First-principles data

cubic ordered Zn0.25Cd0.75S [P-43m]; LDA; theoretical band-gap energy 1.2 eV
rutile GeO2 [P42/mnm], (100) surface, 11.2 Å film; PBE+D3(BJ); theoretical band-gap energy 1.8 eV [measured: bulk GeO2 (rutile, P42/mnm): band gap = 4.68 eV (10 K, optical absorption)]
ScN, (001) film, about 11 Å thick, with In for the outermost Sc; HSE06; theoretical band-gap energy 1.2 eV
Mn2NiPd, (110) film, ~8 Å thick, indexed on the ordered crystal's axes; r2SCAN; theoretical band-gap energy 0.0 eV
ZrNF [F-43m], (110) surface, 9.1 Å film; PBE; theoretical band-gap energy 2.9 eV
(110)-oriented chalcopyrite zinc silicon diphosphide surface, 9.5 Å thick; GLLB-SC; theoretical band-gap energy 1.9 eV [measured: bulk ZnSiP2 (I-42d): band gap = 2.07 eV (experimental pseudodirect gap quoted from Landolt-Börnstein)]
MoSeTe [Pm], sheet, 1 layer; HSE06; theoretical band-gap energy 1.8 eV
(10-10)-oriented trigonal CsI2Tl surface [P-3m1], 9.0 Å thick; PBEsol; theoretical band-gap energy 3.0 eV
HSi3, sheet, outermost H replaced by Cl; PBE0@PBE; theoretical band-gap energy 2.2 eV
tetragonal HfLaNaO6Zr [I-4]; HSE06@PBE; theoretical band-gap energy 5.9 eV
indium monophosphide, (110) film, slab thickness of about 8 Å; PBEsol; theoretical band-gap energy 1.3 eV
(010)-oriented orthorhombic HfPdSi surface [Pnma], 3.9 Å thick; HSE06; theoretical band-gap energy 0.0 eV
trigonal BiGe2SbSe5 [P3m1], sheet, 1 ML; HSE06; theoretical band-gap energy 1.0 eV
(100)-oriented tetragonal AuPS4 surface [I-4], 6.6 Å thick; PBEsol; theoretical band-gap energy 1.0 eV
(010)-oriented orthorhombic Ge2NiTi surface [Pmn21], 11.5 Å thick; r2SCAN; theoretical band-gap energy 0.0 eV
(101)-oriented tetragonal AuPt surface [P4/mmm], 3.7 Å thick; PBEsol; theoretical band-gap energy 0.0 eV [measured: bulk Au0.5Pt0.5 (alloy): band gap = 0 eV (metallic, no gap)]
(11-20)-oriented rhombohedral potassium lutetium sulfide surface [R-3m], 4.0 Å thick; HSE06@PBE; theoretical band-gap energy 4.0 eV [measured: KLuS2 (R-3m): optical gap = 4.03 eV (at room temperature, by photoluminescence excitation, on Eu-doped single-crystalline platelets)]
PbAs2O6 [P-31m], (11-20) surface, 10.0 Å film; HSE06; theoretical band-gap energy 4.2 eV
HfZrS4 [C2/m], sheet, 1 layer; PBE+D3(BJ); theoretical band-gap energy 1.1 eV
(10-10)-oriented trigonal CoRu surface [P-3m1], 6.9 Å thick; PBE; theoretical band-gap energy 0.0 eV
BaSr [Pm-3m]; PBE+D4; theoretical band-gap energy 0.0 eV
nickel monogermanide, (010) film, ≈10 Å thick, Ni → Co substitution at the outermost Ni sites; LDA; theoretical band-gap energy 0.0 eV
(11-20)-oriented trigonal Pb2S2SnTe surface [P3m1], 6.5 Å thick; HSE03; theoretical band-gap energy 0.8 eV
Al4As3Sb [Amm2]; SCAN; theoretical band-gap energy 1.1 eV